Computed values

Within HSE, LiZn2GaS4 [I-42m] is found to have a calculated minimum direct band gap of 3.714 eV and a reciprocal of the direction-averaged inverse hole effective mass of 0.583 m₀.

Within HSE, zinc-blende BP (under +1.5% shear between [110] and [001]) is found to have a calculated minimum direct band gap of 4.147 eV, an E_strain of 1.619 meV per atom and a σ_shear of 2.987 GPa. In the lab, BP (F-43m) shows a smallest direct gap of 4.25 eV (film, photo- and electroreflectance).

Within r²SCAN, ZnHfN2 [I4_1/amd] (remark: doubtful: two programs disagree under PBEsol) is found to have a calculated minimum direct band gap of 2.245 eV.

Within HSE, wurtzite ZnO [P63mc] (+3.6% shear strain between [1-100] and [11-20]) is found to have a calculated minimum direct band gap of 2.450 eV. Experiment gives unstrained ZnO (wurtzite, P63mc) a band gap of 3.35 eV (300 K, direct).

BaBi2ZrO6 [R-3] (4.5 GPa) was studied in HSE, where its calculated minimum direct band gap equals 3.910 eV.

SrPbMgO2ICl [Cm] was studied in HISS+SOC, where its calculated minimum direct band gap equals 3.977 eV and its reciprocal of the direction-averaged inverse hole effective mass equals 0.834 m₀.

Within HSE, PbCd2Se3 [Imm2] (with the lattice vectors of PbCd2S3) is found to have a calculated minimum direct band gap of 2.124 eV.

Within r²SCAN, MgHgTe2 [P3m1] (4 GPa) is found to have a calculated minimum direct band gap of 0.851 eV.

Within GW (G0W0@r²SCAN), Ba2AuAs [Fm-3m] is found to have a calculated minimum direct band gap of 1.319 eV.

Mg2HgZnS4 [P3m1] (2 GPa) was studied in OFR2, where its calculated minimum direct band gap equals 1.332 eV.

Cu2SnS2Se [Cmc2_1] was studied in HSE03, where its calculated minimum direct band gap equals 0.443 eV.

SrLa2O2F4 [I4/mmm] was studied in HSE, where its calculated minimum direct band gap equals 4.563 eV.

Mg3HgTe4 [P-43m] (+3% uniaxial strain along [001]) was studied in DFT-LDA, where its calculated minimum direct band gap equals 0.970 eV.

Within mTASK, SnSi3 [Pmmn] (-3% uniaxial deformation along [010]) is found to have a calculated minimum direct band gap of 1.116 eV.

scheelite CaWO4 (12 GPa) was studied in WC, where its calculated minimum direct band gap equals 4.207 eV.

Within GGA-PBEsol, Ga2Se2Te [I4_1md] (under biaxial strain of -4.5% in the (110) plane, other dimensions fixed) is found to have a calculated minimum direct band gap of 1.434 eV.

HgPb2Br4 [C2/m] was studied in HSE, where its calculated minimum direct band gap equals 2.096 eV and its reciprocal of the direction-averaged inverse hole effective mass equals 0.428 m₀.

Y3ScC2S2 [P3m1] was studied in r²SCAN, where its calculated minimum direct band gap equals 0.606 eV.

Ba2ZrTiN4 [P4mm] (+1.2% equibiaxial strain in (001)) was studied in r²SCAN, where its calculated minimum direct band gap equals 1.188 eV.

Within HSE, GaNbO4 [P2_12_12] (with the lattice vectors of AlNbO4) is found to have a calculated minimum direct band gap of 3.881 eV.

Within BEEF-vdW, SnGe7Si4 [P1] (under biaxial strain of +1.6% in the (001) plane, other dimensions fixed) (remark: doubtful: the gap is so narrow that the bands may be crossed or inverted) is found to have a calculated minimum direct band gap of 0.061 eV.

Within HSE, ceria (CeO2) [Fm-3m] is found to have a calculated minimum direct band gap of 3.647 eV. As measured, it has a smallest direct gap of 3.27 eV (cubic fluorite, powder, UV-vis absorption).

AlIn3P3Sb [Pm] (-1.2% uniaxial deformation along [100]) was studied in HSE, where its calculated minimum direct band gap equals 0.975 eV, its E_strain equals 0.745 meV per atom and its uniaxial normal stress (compression negative) equals -0.736 GPa.

InGaAlP3 [Imm2] was studied in DD-r²SCANH, where its calculated minimum direct band gap equals 2.464 eV.

N [Cmcm] was studied in B1WC, where its calculated minimum direct band gap equals 9.215 eV. In the lab, N2 (Pa-3) shows an optical gap of 8.5 eV (film, 6 K, VUV absorption).

Within HSE12+SOC, LuTaS4 [C2/c] (+1.5% uniaxial deformation along [001]) is found to have a calculated minimum direct band gap of 1.710 eV, an E_strain of 2.002 meV per atom and a uniaxial normal stress (compression negative) of 2.045 GPa.

Within r²SCAN, ScGa2AlN4 [P-4m2] (-3% equibiaxial strain in (110)) is found to have a calculated minimum direct band gap of 3.050 eV.

Within RS-DDH, zinc-blende MgSe [F-43m] (under biaxial strain of +3% in the (001) plane, other dimensions fixed) is found to have a calculated minimum direct band gap of 3.864 eV. In the lab, unstrained MgSe (zincblende, F-43m) shows a band gap of 4.0 eV.

Mg2Cd2STe3 [Cm] (under biaxial strain of -3.6% in the (001) plane, other dimensions fixed) was studied in DFT-LDA, where its calculated minimum direct band gap equals 1.231 eV.

Ga6BAs7 [R3m] (with the lattice vectors of Al6BAs7) was studied in revPBE0, where its calculated minimum direct band gap equals 1.244 eV.

LuInAl2O6 [P-3m1] was studied in HISS, where its calculated minimum direct band gap equals 5.857 eV and its reciprocal of the direction-averaged inverse hole effective mass equals 1.554 m₀.

Within GGA-PBEsol, Ca4PAsO [I4mm] is found to have a calculated minimum direct band gap of 1.357 eV.